orthorhombic Co2TiSc (Cmmm, No. 65) by optB88-vdW -> computed band gap 0.00 eV
In2Ga2PAs3 (P3m1), +3.6% uniaxial strain along [0001] by LDA -> computed band gap 0.00 eV
Mg2Sn2Se3Te (Cm), on the lattice of Mg2Pb2Se3Te by B1WC -> computed band gap 1.11 eV
rhombohedral GaLiH (R-3m, No. 166) by HSE06 -> computed band gap 0.89 eV
tetragonal ordered Ta1.75Nb0.25Pt (I4mm, No. 107) by r2SCAN+SOC -> computed band gap 0.00 eV
In2P2S2Te5Se (P1) by HSE06 -> computed band gap 1.43 eV
CsAu (Fm-3m) by HSE06 -> computed band gap 2.65 eV [experiment: CsAu (Pm-3m): optical gap 2.6 eV (optical absorption)]
Ca2IrB (R3m) by HSE06 -> computed band gap 0.00 eV
orthorhombic ordered Sn0.25Ge0.125Si0.625 (Cmm2, No. 35) by HSE03 -> computed band gap 0.58 eV
Mn6InGaC2 (Fm-3m), -2% uniaxial strain along [001] by PBEsol -> computed band gap 0.00 eV
tetragonal RuK2O2Cl4 (I4/mmm, No. 139) by r²SCAN -> computed band gap 1.81 eV
rhombohedral CdSe (R3m, No. 160) by TASK -> computed band gap 2.05 eV [experiment: CdSe (phase not stated): band gap 1.73 eV (bulk (large) crystals)]
CdZnSn2As4 (I-4), at 3 GPa by HSE06 -> computed band gap 0.69 eV
trigonal WNb5C3N3 (P3m1, No. 156) by r²SCAN -> computed band gap 0.00 eV
orthorhombic ordered In0.4Al0.6As0.4Sb0.6 (Imm2, No. 44) by HSE06 -> computed band gap 1.22 eV
trigonal In3P2N (P3m1, No. 156) by r2SCAN+rVV10+SOC -> computed band gap 0.00 eV
triclinic ordered ZrS2Br1.5Cl0.5 (P1, No. 1) by HSE06+D3(BJ) -> computed band gap 2.26 eV
monoclinic Co2B (C2/m, No. 12) by LDA -> computed band gap 0.00 eV [experiment: Co2B (I4/mcm): band gap 0 eV (a metal, no gap)]
rhombohedral BiAlCdTe (R3m, No. 160) by HSE06 -> computed band gap 0.55 eV
hexagonal InYCO (P63mc, No. 186) by WC -> computed band gap 1.09 eV
Cs2AgIrCl6 (P-3m1) by SCAN -> computed band gap 2.37 eV
rhombohedral WTe3Se8 (R-3m, No. 166) by HISS -> computed band gap 0.00 eV
tetragonal Pd5TiP (P4/mmm, No. 123) by r²SCAN -> computed band gap 0.00 eV
triclinic GaAlNP (P1, No. 1) by HSE06+D3(BJ) -> computed band gap 0.00 eV
trigonal B2NP (P3m1, No. 156), -1.5% biaxial strain in the (11-20) plane by HSE06 -> computed band gap 1.03 eV
rhombohedral MgPbSSe (R3m, No. 160) by PBEsol -> computed band gap 0.68 eV
monoclinic ordered Hf0.5Zr0.5GeO4 (Cm, No. 8) by MS2 -> computed band gap 4.06 eV
hexagonal NiRu5 (P-6m2, No. 187), at 5 GPa by HSEsol -> computed band gap 0.00 eV
monoclinic MoC (P21/m, No. 11) by HSE06 -> computed band gap 0.00 eV [experiment: MoC (phase not stated): band gap 0 eV (a metal, no gap)]
Nb3Au (Pm-3n), +1% biaxial strain in the (110) plane by LDA -> computed band gap 0.00 eV [experiment: unstrained Nb3Au (Pm-3n): band gap 0 eV (a metal, no gap)]
rhombohedral AlLuY2O6 (R-3, No. 148), +2% biaxial strain in the (10-10) plane by HSE06 -> computed band gap 5.81 eV
trigonal BSe (P-3m1, No. 164) by DD-r2SCANH -> computed band gap 2.95 eV